DFT results

At the r²SCAN level, SnHf$_{7}$O$_{16}$ [P1] shows a volume of 11.6 Å³ per atom.
At the r2SCAN+rVV10 level, the (001) Sm(HSeO$_{3}$)(SeO$_{3}$)·2H$_{2}$O surface [P2$_{1}$2$_{1}$2$_{1}$] shows a surface energy of 0.22 J/m².
At the r2SCAN+rVV10 level, VO$_{2}$F [P2$_{1}$/c] shows a density of 3.35 g/cm³, an energy above competing phases of 14 meV/atom and a cohesive energy of 5.54 eV/atom.
According to r²SCAN, FePt2Hg [P4/mmm] (elements: metals) has an energy of the cheapest swap of two unlike atoms of 0.99 eV.
At the r²SCAN level, TaCsTeO$_{6}$ [Imma] shows a formation energy of -2.19 eV per atom.
According to r²SCAN, ReScO$_{5}$ [Pnma] has a density of 3.75 g/cm³ and a cohesive energy of 6.08 eV/atom.
At the r²SCAN level, Ti$_{4}$Al$_{2}$N$_{3}$ [P-3m1] shows a volume of 11.9 Å³ per atom.
At the HSE06 level, MoO3-II [P21/m] shows a calculated band gap of 3.06 eV. As measured, MoO3 (Pnma) has a band gap of 2.8 eV (powder, diffuse reflectance).
According to r²SCAN, Zr4Tl2AlN2 [R3m] has a density of 8.43 g/cm³, a cohesive energy of 5.40 eV/atom and a states at Fermi level of 0.502 per eV per atom.
According to r²SCAN, Nb$_{8}$O$_{9}$N$_{7}$ [P1] has a density of 6.36 g/cm³, an energy above competing phases of 7 meV/atom, a cohesive energy of 6.69 eV/atom and a states at Fermi level of 0.30 per eV per atom.
According to r²SCAN, CuTmSrS$_{3}$ [Cmcm] has a density of 5.43 g/cm³.
According to r²SCAN, SnAu$_{2}$BaS$_{4}$ [I222] has a formation energy of -0.88 eV per atom.
According to r2SCAN+rVV10, Mg$_{2}$SrAs$_{2}$ [P-3m1] has a shear modulus of 41 GPa and a Young's modulus of 97 GPa.
At the r²SCAN level, SrFeO4 [Pnma] shows a volume of 13.7 Å³ per atom.
At the r²SCAN level, AlIn$_{2}$Cs$_{3}$Te$_{6}$ [I4/mcm] shows an electronic permittivity by r2SCAN of 5.82.
According to r²SCAN, the (001) surface of Mg2ZrSn2Se8 [P212121] has an ionization potential of 6.09 eV.
At the r²SCAN level, Ga$_{2}$Ca$_{3}$As$_{2}$S$_{2}$ [P6$_{3}$/mmc] shows a bulk modulus of 62 GPa.
According to r²SCAN, Ba4As2Se [Pbam] has a density of 4.67 g/cm³, an energy above competing phases of 126 meV/atom and a cohesive energy of 3.89 eV/atom.
At the r²SCAN level, the (101) Ag$_{2}$BaGeS$_{4}$ surface [I-42m] shows a surface energy of 0.47 J/m².
According to HSE06, InBiO$_{4}$ [P-42$_{1}$m] has a calculated least direct gap of 0.80 eV.
According to r2SCAN+rVV10, HfPbO$_{3}$ [Pbam] has a net magnetic moment of 0.00 μB per atom.
At the r²SCAN level, InBe$_{4}$Cu$_{2}$Ni$_{3}$ [P4/nmm] shows a net magnetic moment of 0.00 μB per atom.
According to r²SCAN, CsAsF$_{6}$ [R-3m] has a shear modulus of 5 GPa and a Young's modulus of 14 GPa.
At the r2SCAN+rVV10 level, the (01-14) Cu$_{3}$Cs$_{2}$O$_{2}$Br surface [P-3m1] shows a surface energy of 0.54 J/m².
According to rev-vdW-DF2, Pd$_{2}$SiSe$_{4}$ [I422] has a net magnetic moment of 0.00 μB per atom.
According to r2SCAN+rVV10, averaged at 300 K, GaAsO$_{4}$ [Imma] has a mean hole mass of 2.46 mₑ.
At the r2SCAN+rVV10 level, Mg(BF4)F [C2/c] shows a bulk modulus of 39 GPa.
According to r2SCAN+U, scaled to measurement, MgCuLaS$_{3}$ [Cmcm] has an energy of Mn²⁺'s emission from r2SCAN+U of 1.84 eV.
According to r²SCAN, PaLi$_{3}$Se$_{4}$ [P2/c] has a volume of 22.2 Å³ per atom.
According to HSE06, Tl$_{8}$Ge$_{5}$O$_{14}$ [R-3c] (carriers: electrons) has a least vertical distance from the electrons' band to the next, near its edge, in HSE06, up to 5 eV of 0.38 eV.
According to r2SCAN+rVV10, Cd$_{5}$HgTe$_{6}$ [P31m] has a binding energy of a hydrogen-like donor of 8.3 meV, an orbital radius of a hydrogen-like donor of 75.9 Å and a static permittivity that screens a point charge of 11.4.
According to r2SCAN+rVV10, V$_{3}$TlO$_{8}$ [P2/c] has a shear modulus of 19 GPa and a Young's modulus of 48 GPa.